{"compound": "AlInPAs", "space_group": "P3m1", "method": "PET-MAD-S 1.6+D3(BJ) (machine-learned potential)", "bulk modulus [GPa]": 68}
{"compound": "alpha-tin(II) sulfide", "method": "rVV10", "bulk modulus [GPa]": 31, "experimental value": "bulk modulus 36.6 GPa (synchrotron powder XRD under pressure)"}
{"compound": "FeSi-type osmium monosilicide", "method": "PET-OMat-S (machine-learned potential)", "bulk modulus [GPa]": 206}
{"compound": "InP", "space_group": "P63mc", "system": "on the lattice of InAs", "method": "PBE", "bulk modulus [GPa]": 33, "experimental value": "unstrained InP (F-43m): bulk modulus 71 GPa (from measured elastic constants)"}
{"compound": "RuNbMo2O10", "space_group": "P4mm", "method": "PET-OMat-S (machine-learned potential)", "bulk modulus [GPa]": 110}
{"compound": "As2Os2O7", "space_group": "Fd-3m", "method": "SevenNet-0 (machine-learned potential)", "bulk modulus [GPa]": 233}
{"compound": "fluorite-type lanthanum dihydride", "method": "r²SCAN", "bulk modulus [GPa]": 65, "experimental value": "bulk modulus 66.7 GPa (at room temperature, by high-pressure x-ray diffraction)"}
{"compound": "Au5Sn", "space_group": "R32", "method": "PET-MAD-S 1.6 (machine-learned potential)", "bulk modulus [GPa]": 109}
{"compound": "ordered AlAs0.5Sb0.5", "space_group": "P-4m2", "method": "PET-OMat-S (machine-learned potential)", "bulk modulus [GPa]": 57}
{"compound": "anti-Ruddlesden-Popper Ca4Sb2O", "space_group": "I4/mmm", "method": "PET-OMAD-S (machine-learned potential)", "bulk modulus [GPa]": 51}
{"compound": "Bi2Lu", "space_group": "Cmce", "method": "MACE-MPA-0 (machine-learned potential)", "bulk modulus [GPa]": 53}
{"compound": "Li4Cl3Br", "space_group": "C2/m", "method": "MACE-MPA-0 (machine-learned potential)", "bulk modulus [GPa]": 34}